DFT results

r²SCAN predicts that CdCN₂ (R-3m, #166) has a computed smallest direct band-gap energy E_g,dir of 2.78 eV.
r2SCAN+rVV10 predicts that HgZnCr₂O₈ (P-1, #2) has a computed smallest direct band-gap energy E_g,dir of 2.31 eV.
r²SCAN predicts that merwinite (Ca₃MgSi₂O₈) has a computed smallest direct band-gap energy E_g,dir of 5.87 eV.
HSE predicts that Cu₂ZnSnSe₃S (P1, #1) has a computed smallest direct band-gap energy E_g,dir of 1.02 eV, a mass density of 5.33 g/cm³ and an energy above the convex hull of competing phases of 4 meV per atom. Measurements on Cu2ZnSn(S0.25Se0.75)4 (alloy, kesterite, I-4) find an optical gap of 1.1 eV (film, solar cell absorber, S/(S+Se) ratio by EDS, external quantum efficiency).
HSE gives RbNaSe2 (P63/mmc) a computed smallest direct band-gap energy E_g,dir of 1.50 eV.
HSE predicts that KAgO₂ (Cmcm, #63) has a computed smallest direct band-gap energy E_g,dir of 3.06 eV.
HSE predicts that Ba₂ZnTeO₆ (Fm-3m, #225) has a computed smallest direct band-gap energy E_g,dir of 2.62 eV and a computed fundamental gap including spin–orbit effects of 2.62 eV. Experimentally, Ba2ZnTeO6 (12-layer polytype, R-3m) has a band gap of 3.52 eV (powder, UV-visible absorption).
HSE predicts that CsPbBO₃ (P2₁3, #198) has a computed smallest direct band-gap energy E_g,dir of 4.86 eV, a computed fundamental gap including spin–orbit effects of 4.45 eV, a mass density of 5.05 g/cm³ and an energy above the convex hull of competing phases of -4 meV per atom.
HSE predicts that BaSi₂B₂O₈ (P-3, #147) has a computed smallest direct band-gap energy E_g,dir of 7.14 eV.
HSE gives CdGaSbTe (R3m, #160) a computed smallest direct band-gap energy E_g,dir of 0.69 eV.
HSE predicts that FrLaO₂ (P6₃/mmc, #194) has a computed smallest direct band-gap energy E_g,dir of 4.13 eV, a computed fundamental gap including spin–orbit effects of 4.03 eV, a mass density of 7.52 g/cm³ and an energy above the convex hull of competing phases of -14 meV per atom.
HSE gives CaAl₂P₂ (P6₃/mmc, #194) a computed smallest direct band-gap energy E_g,dir of 2.46 eV.